First-principles data

SnMnO$_{3}$ (space group R3c, rhombohedral) by DFT (PBEsol) (remark: not the ground state) => volume per atom 12 A^3/atom [measured: SnMnO3 (R-3): volume 12.02 Å³/atom (diffraction)]